Simulation summary

r2SCAN run on Nb6CoRh (#200) finished: unit-cell parameter a = 5.103 Å, mass density = 8.990 g/cm³, mean nearest-neighbour (NN) spacing = 2.614 Å
PBEsol run on D022 vanadium trialuminide, +1.2% shear strain between [100] and [001] finished: calculated band-gap energy = 0.00 eV
HSE06 run on Hf2Ni3CuAl2 (#156) (remark: doubtful: it includes the strain energy of another functional's geometry) finished: ΔE_f = -0.60 eV per atom
PBEsol run on SnGe5 (#11), +1% biaxial strain in the (001) plane finished: volume per atom = 25.1 Å³/atom
SOGGA run on ilmenite-type ZnSiO3 (R-3), +2.4% uniaxial strain along [0001] finished: volume per atom = 9.1 Å³/atom [experiment: unstrained ZnSiO3 (C2/c): volume 11.05 Å³/atom (diffraction)]
revTPSS run on Ti3Nb3Pt2 (#155) finished: reflectance (589 nm) = 70.91 %, index of refraction n for 589 nm light = 3.033, absorption index k at 589 nm = 5.044, index of refraction n for 193 nm light = 1.187, absorption index k at 193 nm = 2.584
HISS+SOC run on C8H8O2Te2 (P-1) finished: calculated band-gap energy = 0.73 eV
PBEsol run on ZrWN2 (P-6) finished: DOS within ~0.4 eV of E_F = 0.166 states/eV per atom
HSE06 run on Sr2Zr3O8 (C2/m), at 12 GPa finished: calculated band-gap energy = 5.60 eV
r2SCAN run on PdNi6Cu2In3 (#156) (remark: doubtful: it includes the strain energy of another functional's geometry) finished: ΔE_f = 0.01 eV per atom
HSE06 run on LaInS2 (R-3m), at 1.5 GPa finished: ΔV/V = -3.347 %
r2SCAN run on BaSrNH (#186) finished: volume per atom = 22.3 Å³/atom
PBEsol run on Ir3AlCu2 (#99) finished: volume per atom = 13.1 Å³/atom
r2SCAN run on Y2Pt3PdAl2 (#156), -0.5% uniaxial strain along [0001] finished: DOS within ~0.2 eV of E_F = 0.508 states/eV per atom, energy relative to the unstrained structure = 0.204 meV atom⁻¹, uniaxial stress σ (positive in tension) = -0.614 GPa
MACE-MPA-0 (machine-learned potential) run on Nb2Fe3Co (#194) finished: volume per atom = 13.2 Å³/atom
PET-OMAD-S (machine-learned potential) run on Cs2Zn2SbP (#51) finished: volume per atom = 31.3 Å³/atom